Simulation summary

PBEsol predicts that rutile-type ZrO2 (space group P42/mnm) has a calculated direct gap E_g,dir of 3.608 eV. When ZrO2 (monoclinic, P21/c) is measured, the smallest direct gap is 5.3 eV (electron energy loss spectroscopy).
HSE06+D3(BJ) gives Tl2Ga2S3Te (space group P3m1) (at 1 GPa) a calculated direct gap E_g,dir of 0.714 eV.
revPBE0 predicts that LiIBr2 (space group P63/mmc) (+2% uniaxial strain along [1-100], other dimensions held) has a calculated direct gap E_g,dir of 2.586 eV.
LDA gives BaCN2 (space group R-3m) a calculated direct gap E_g,dir of 3.723 eV.
WC gives CsSrP (space group P4/nmm) a calculated direct gap E_g,dir of 1.237 eV.
TASK predicts that Ba6Bi3IBr2 (space group C2/m) (on the lattice of Sr6Bi3IBr2) has a calculated direct gap E_g,dir of 1.645 eV.
LDA gives S (space group Cmcm) a calculated direct gap E_g,dir of 1.354 eV.
r2SCAN gives PdTl2F6 (space group Fm-3m) (remark: doubtful: two programs disagree under PBEsol) a calculated direct gap E_g,dir of 1.954 eV.
r2SCAN0+SOC gives Cd4MgS4Se (space group R3m) a calculated direct gap E_g,dir of 2.679 eV.
DD-r2SCANH gives K2CdBr2Cl2 (space group C2/m) a calculated direct gap E_g,dir of 6.601 eV.
HSE06 gives ScHfTaO6 (space group P42nm) (+4.5% uniaxial strain along [100], other dimensions held) a calculated direct gap E_g,dir of 4.983 eV.
HSE06 predicts that NiO (space group P42/mmc) has a calculated direct gap E_g,dir of 2.307 eV. Experimentally, NiO (R-3m) has a band gap of 4.0 eV (powder, O K-edge x-ray emission and absorption).